Computed values

[PET-OMat-S (machine-learned potential)] chalcopyrite AgInSe2 [I-42d], Tl substitutional on In (TlIn), 1-in-8 replacement: substitution energy E_sub = 0.93 eV
[EAM (force field)] Ni4Cu3 [I4/mmm]: compression modulus = 166 GPa
[DFT-PBEsol] Ga2NP [P1] (remark: doubtful: it relaxed to a cell whose proportions differ from the given one's by over 8%): mean atomic volume = 15.3 Å³/atom
[DFT-HSE06] HgZn2Se3 [Cc], (010)-oriented surface, 6.2 Å thick layer: electron affinity = 3.82 eV
[vdW-DF2] IrAu2Zn5 [C2/m], neutral Zn-on-Au antisite (ZnAu), 32-atom host supercell, chemical potentials taken from the elemental phases (remark: doubtful: it includes the strain energy of another functional's geometry): formation enthalpy = -0.25 eV
[HISS] SnBiSbTe4, neutral Sn-on-Sb antisite (SnSb) in a sheet, supercell of 28 atoms (remark: doubtful): electron affinity = 5.25 eV
[DFT-r2SCAN] SrPd2Ge2 [I4/mmm], (100)-oriented surface, 4.4 Å thick layer: electronic DOS in a window of about ±0.2 eV centered on the Fermi energy = 0.659 states/eV per atom
[DFT-PBEsol] Ca4Al2N, (110) film, about 8 Å thick (on the ordered crystal's own axes): WF = 2.79 eV
[MACE-MPA-0 (machine-learned potential)] Ti8C2N [C2/m]: isotropic shear modulus μ (Hill approximation) = 81.12 GPa, VRH Young's modulus = 207.5 GPa, Poisson's ratio (Voigt–Reuss–Hill average) = 0.279, speed of sound (longitudinal, polycrystalline) = 7.551 km s⁻¹, polycrystalline shear wave velocity = 4.181 km s⁻¹, Debye temperature (elastic) = 579.6 K
[HISS] LaFe2PN [Cmcm], Se substitutional on P (SeP), 1-in-6 replacement (remark: doubtful: it relaxed to a cell whose proportions differ from the given one's by over 8%): electronic DOS in a window of about ±0.4 eV centered on the Fermi energy = 0.109 states/eV per atom, spin polarisation of the electronic states near the Fermi level = -84.49 %, cell spin magnetic moment = 40.99 Bohr magnetons, maximum site-projected spin moment = 3.248 Bohr magnetons
[r2SCAN+SOC] Ca2SnBiO6 [R3], neutral Ca vacancy (site 1 of 2), 30-atom cell, from the pure elements: formation enthalpy = 7.12 eV
[DFT (LDA)] TiIrAu, (100) film, ~13 Å thick, indexed on the ordered crystal's axes: electronic DOS in a window of about ±0.2 eV centered on the Fermi energy = 0.839 states/eV per atom
[PBEsol+SOC] ZrNiAl-type GdPdAl, (10-10)-oriented surface, 6.2 Å thick layer (remark: doubtful): electronic DOS in a window of about ±0.2 eV centered on the Fermi energy = 1.174 states/eV per atom
[DFT-r2SCAN] PdNi4Cu4 [I4/mmm]: electronic DOS in a window of about ±0.2 eV centered on the Fermi energy = 0.757 states/eV per atom, spin polarisation of the electronic states near the Fermi level = -55.67 %, maximum site-projected spin moment = 0.566 Bohr magnetons
[DFT (LDA)] α-SnSe, sheet, 2-layer: electron affinity = 3.90 eV; vs observed: SnSe (orthorhombic (GeS-type, Pnma)): electron affinity = 4.03 eV ((100) face, photoemission plus optical absorption)
[DFT-HSE06] Sr7Bi3O2 [I4/mmm], neutral vacant O site (VO), 24-atom host supercell, chemical potentials taken from the elemental phases (remark: doubtful: it includes the strain energy of another functional's geometry): formation enthalpy = 6.19 eV
[LAK] famatinite-type Cu3AsSe4 (remark: doubtful: the average over energy may be far from the value at the Fermi level itself, and can even change the other way): electronic DOS in a window of about ±0.4 eV centered on the Fermi energy = 0.292 states/eV per atom
[DFT-r2SCAN] scheelite-type BaMoO4 [I4_1/a], (001)-oriented surface, 6.3 Å thick layer: ionization energy = 6.98 eV
[TM] In2Ga3Al2P7 [R3m]: calculated largest gap near EF = 1.160 eV, calculated energy gap between occupied and unoccupied states = 1.160 eV
[DFT-HSE06] GdPd2In [Fm-3m]: calculated band gap = 0.00 eV
[DFT-PBEsol] HfNbCrN3 [C2/m] (remark: not the ground state): mean atomic volume = 10.3 Å³/atom
[DFT-PBEsol] MgY2Rh3 [P-3m1], (10-10)-oriented surface, 12.1 Å thick layer: WF = 3.60 eV
[rVV10] TaPdTe2 [P2_1/c], sheet, 1-layer slab: electronic DOS in a window of about ±0.2 eV centered on the Fermi energy = 0.540 states/eV per atom
[SevenNet-l3i5 (machine-learned potential)] Sc3InN4 [Cmmm], neutral In-on-Sc antisite (InSc) (site 3 of 3), 32-atom host supercell, chemical potentials taken from the elemental phases: formation enthalpy = 4.44 eV
[DFT-r2SCAN] RbTlC2O6 [R-3], neutral vacant Rb site (VRb), supercell of 40 atoms: cell spin magnetic moment = 1 Bohr magnetons, maximum site-projected spin moment = 0.040 Bohr magnetons
[r2SCAN+SOC] ZrWMoS6, neutral vacant S site (VS) (next to 2 Mo and 1 W) in a sheet, 27-atom host supercell, chemical potentials taken from the elemental phases: formation enthalpy = 3.08 eV
[mBEEF] MgCdZnTe3 [Cm], (010)-oriented surface, 8.9 Å thick layer: electron affinity = 3.52 eV
[DFT-PBEsol] GeSiO4 [P-42_1m]: mean atomic volume = 8.6 Å³/atom
[DFT-HSE06] EuPdP [P6_3/mmc], (11-20)-oriented surface, 8.2 Å thick layer (remark: doubtful: it includes the strain energy of another functional's geometry): E_surf = 1.18 J m-2
[DFT-HSE06] VPt7 [I4/mmm], (100) surface, 5.8 Å film: net magnetic moment μ = 0.04 μB/atom
[DFT-PBEsol] Sc2InGaO6 [R-3]: Debye temperature (elastic) = 525.5 K
[DFT-PBEsol] ThSe, (110) film, thickness of about 10 Å, with substitution of the outermost Th by Y: WF = 2.40 eV